{"formula": "trigonal ordered Mg0.25Zn0.75O", "sg": "P3m1", "case": "-1% uniaxial deformation along [0001]", "xc": "PBE0@PBE", "calculated direct gap E_g,dir [eV]": 3.755, "observed": "Mg0.25Zn0.75O (alloy, P63mc): band gap = 3.83 eV (film, optical absorption)"}